Compound  Space group  System  Method  Remark  Result  experiment
ordered Hf0.5Zr0.5SiO4  I-4m2  neutral H at an interstitial site, pure-element reservoirs, 36-atom supercell  AM05  doubtful: it includes the strain energy of another functional's geometry  defect formation enthalpy ΔH_f 2.72 eV  -
ordered Si1.5Ge0.5C  Imm2  (100)-oriented surface, film 4.7 angstroms in thickness  DFT (PBEsol)  -  N(E) within ~0.2 eV of E_F 0.545 states/eV per atom  -
face-centered cubic gold  -  (111)-oriented surface, film 7.1 angstroms in thickness  DFT (PBE)  -  N(E) within ~0.2 eV of E_F 0.277 states/eV per atom  -
α-GeSe  Pnma  sheet, 2 layers  HSE06@PBE  -  electron affinity 3.32 eV  GeSe (Pnma): electron affinity 4.27 eV (ionisation energy less the band gap)
rock-salt ScBi  Fm-3m  (110) surface, 6.3 Å film  revPBE  -  N(E) within ~0.2 eV of E_F 0.636 states/eV per atom  -
rocksalt sodium bromide  -  (110)-oriented surface, film 16.7 angstroms in thickness  DFT (PBEsol)  -  electron affinity 2.32 eV  NaBr (Fm-3m): electron affinity 0.4 eV (experimental parameter quoted from the review by Poole et al.)
AlInCdO4  R3m  Al-site Sn, on 1 of 4 sublattice sites  revPBE  doubtful: it includes the strain energy of another functional's geometry  substitution energy E_sub 3.66 eV  -
ordered ScIn0.5Ga0.5O3  Cm  neutral Ga antisite on the Sc site (site 2 of 2), pure-element reservoirs, 30-atom supercell  r2SCAN+D3(BJ)-ATM  -  defect formation enthalpy ΔH_f 4.49 eV  -
YScN2  -  (11-20) film, about 8 Å thick, with aluminum in place of the outermost scandium  hybrid DFT (HSE06)  -  calculated direct band gap 2.320 eV  -
Al4NiRu  R-3m  (11-20)-oriented surface, film 8.1 angstroms in thickness  DFT (PBEsol)  -  workfunction 4.53 eV  -
In6Se5S  Cm  -  PET-OMat-S+D3(BJ) (machine-learned potential)  -  lowest zone-center optical phonon frequency (negative if imaginary) 25.23 cm⁻¹  -
Ruddlesden–Popper Zr2Ba3O7  -  O-site Cl (site 2 of 3), doped with 7.14% chlorine  DFT (PBEsol)  -  unit-cell edge length a 4.188 Å; lattice parameter c 22.36 Å; average distance from the dopant site to its 2 nearest neighbors 2.520 Å; change in average atomic volume 3.635 %  -
wurtzite-derived magnesium germanium nitride  -  (100)-oriented surface, film 5.5 angstroms in thickness  PBE+D3  doubtful: it includes the strain energy of another functional's geometry  E_surf 1.87 J/m2  -
CdZn3O4  P3m1  (11-20) surface, 6.6 Å film  DFT (PBEsol)  -  average nearest-neighbour interatomic distance 1.928 Å; distance between the top and bottom atomic planes of the slab 5.511 Å; separation of the closest pair of atoms 1.853 Å  -
Ag2AlInW4O16  P2  -  DFT (PBEsol)  -  volume 12.0 Å³ per atom  -
InSbSeTe2  R3m  -  PET-OMat-S+D3(BJ) (machine-learned potential)  without LO-TO splitting  maximum zone-center phonon frequency (no LO-TO splitting) 177 cm⁻¹  -
cubic tantalum(IV) carbide  -  -  SevenNet-0 (machine-learned potential)  -  E_f -0.64 eV/atom  formation enthalpy -146.5 kJ/mol (298 K)
hexagonal germanium(IV) oxide  -  (0001)-oriented surface, film 9.5 angstroms in thickness  HSE06@PBE  -  calculated direct band gap 5.241 eV  bulk GeO2 (hexagonal, quartz type, P3121): band gap 6.6 eV
ordered In0.5Ga0.25Al0.25As  Cm  -  DFT (PBEsol)  -  calculated direct band gap 0.197 eV  -
Ta2PdSe5  -  neutral Pd monovacancy in a sheet, supercell size: 32 atoms  DFT (PBEsol)  -  calculated highest occupied to lowest unoccupied eigenvalue gap 0.000 eV  -
ordered Ga0.5Al0.5P  P3m1  (11-20)-oriented surface, film 3.9 angstroms in thickness  DFT (PBE)  -  E_surf 0.61 J/m2  -
Al2GaPAs2  P3m1  neutral As antisite on the Al site (next to 3 As and 1 P), pure-element reservoirs, 24-atom supercell  DFT (PBE)  -  defect formation enthalpy ΔH_f 2.29 eV  -
C15 Al2Sc  -  neutral Al monovacancy, scandium-rich, 24 atoms/cell  DFT (PBEsol)  -  defect formation enthalpy ΔH_f 1.23 eV  -
MgZnO2  R3m  (11-20) surface, 4.9 Å film  PET-OMAD-S (machine-learned potential)  -  E_surf 1.27 J/m2  -